DFT results

Formula	Space group	System	Theory	Remark	Result	lab value
Nb3Ru	Cmcm	+1% (001) biaxial strain	r²SCAN	-	V/N 16.9 A^3/atom	-
Ga2AlPTe3	Cm	-	MACE-MPA-0 (machine-learned potential)	-	Hill shear modulus 19.94 GPa; aggregate Young's modulus Y (VRH) 51.27 GPa; Poisson's ratio (Hill) 0.286; longitudinal sound speed in the polycrystalline material 3.725 km/s; transverse elastic wave velocity in the polycrystal 2.041 km/s; θ_D^el 221.1 K	-
CsHgN3O6	R3	(0001) biaxial strain, ε_∥ = -4.5%, ε_⊥ = 0	r²SCAN	doubtful	hole effective mass (harmonic mean over directions) 1.281 m_0	-
Ba2MnO3	P-3m1	under an applied pressure of 8 GPa	optB86b-vdW	-	magnetic moment 0.83 Bohr magnetons per atom	-
C8H6O4	P-1	at 4 GPa	HSE06+D3(BJ)	-	calculated energy gap 3.48 eV	-
Sc2Ge3S3Te3	R3m	-	r2SCAN+SOC	-	calculated energy gap 0.00 eV	-
UPtGa5	P4/mmm	-	r²SCAN	-	density of states within about 0.2 eV of the Fermi energy 0.780 states/eV per atom; degree of spin polarisation around E_F 59.17 %	-
Pt5ZnP	P4/mmm	under an applied pressure of 5 GPa	OFR2	-	calculated energy gap 0.00 eV	-
BaB2HfO6	R-3	-	WC	-	effective mass of electrons 1.11 m_0	-
LaCuO3	R-3c	-	SevenNet-l3i5 (machine-learned potential)	-	V/N 11.8 A^3/atom	volume 11.54 Å³/atom (diffraction)
double perovskite Sr2AlTaO6	Fm-3m	uniaxially strained by +1% along [110]	TPSSh	-	calculated energy gap 4.54 eV	-
Ti2Al7	Fmmm	-	r2SCAN+rVV10	-	density of states within about 0.2 eV of the Fermi energy 0.487 states/eV per atom	-
La4AgZn2Al	C2/m	C2/m ordered phase	r²SCAN	-	density of states within about 0.4 eV of the Fermi energy 0.856 states/eV per atom	-
WGeO4	Pnna	(001) biaxial strain, ε_∥ = +2%, ε_⊥ = 0	sX-LDA	-	calculated minimum direct band gap 1.802 eV	-
Mg2Cd3SSe4	Imm2	-	r²SCAN	-	Hill shear modulus 16.56 GPa; aggregate Young's modulus Y (VRH) 44.99 GPa; Poisson's ratio (Hill) 0.358; longitudinal sound speed in the polycrystalline material 4.081 km/s; transverse elastic wave velocity in the polycrystal 1.918 km/s	-
HoPo	I4/mmm	+3% (001) biaxial strain	GGA-PBEsol	doubtful	mean in-plane stress σ_∥ (positive = tensile) 2.860 GPa	-
Xe	Im-3m	under an applied pressure of 1.5 GPa	HISS	-	calculated energy gap 7.93 eV	Xe (solid, Fm-3m) at ambient pressure: band gap 9.28 eV (exciton absorption spectrum)
Ba2CdIn7	P-4m2	-	PET-OMAD-S (machine-learned potential)	without LO-TO splitting	highest optical phonon frequency at Γ 163 cm⁻¹	-
Sr3NiNb2O9	P-3m1	-	MACE-MPA-0 (machine-learned potential)	-	Hill shear modulus 71.71 GPa; aggregate Young's modulus Y (VRH) 183.8 GPa; elastic constant C11 236.5 GPa; elastic constant C12 93.38 GPa; elastic constant C13 89.76 GPa; elastic constant C33 240.2 GPa	-
La2PdZnSb2O2	P-4m2	-	r²SCAN	-	V/N 21.2 A^3/atom	-
Al2W2O7	C2/m	-	TASK	-	density of states within about 0.4 eV of the Fermi energy 0.250 states/eV per atom	-
BaNb3O8	C2/m	-	r²SCAN	-	heat of formation -2.94 eV/atom	-
Fe3Mn2Pt4Ag3	P2/m	-	r²SCAN	-	magnetic moment 1.03 Bohr magnetons per atom	-
HfAgCuAl	F-43m	-	DFT-LDA	-	heat of formation -0.23 eV/atom	-
La4ZnCd2HgSi4	C2	under an applied pressure of 4.5 GPa	BLYP	-	calculated energy gap 0.00 eV	-
Co4Al3Si	P4/mmm	under an applied pressure of 5 GPa	GGA-PBEsol	-	relative volume variation -2.333 %	-
Ag2CdSiSe3Te	Cm	under an applied pressure of 1.5 GPa	r²SCAN	-	V/N 26.2 A^3/atom	-
FeCo15Ni4	P4/mmm	-	PET-OMat-S (machine-learned potential)	-	Hill shear modulus 90.70 GPa; aggregate Young's modulus Y (VRH) 232.9 GPa; elastic constant C11 247.1 GPa; elastic constant C12 149.1 GPa; elastic constant C13 144.1 GPa; elastic constant C33 247.0 GPa	-
rutile NbO2	P42/mnm	-	mBEEF	-	density of states within about 0.2 eV of the Fermi energy 0.446 states/eV per atom; relative energy E_rel (reference: I41/a structure) 60.15 meV/atom	-
In4NP2As	I-42m	-	r²SCAN	-	crystallographic density D_x 5.418 g/cm³; mean nearest-neighbour (NN) spacing 2.353 Å; cell length a 5.731 Å; lattice constant c 22.77 Å	-
Cs2Li2RhO4	Immm	(001) biaxial strain, ε_∥ = +3%, ε_⊥ = 0	r²SCAN	-	calculated energy gap 0.43 eV	-
C5H4F2OS2	C2/c	-	SevenNet-0+D3(BJ) (machine-learned potential)	-	wavenumber of the lowest-lying optical phonon at the Brillouin zone centre (negative if imaginary) 39.74 cm⁻¹	-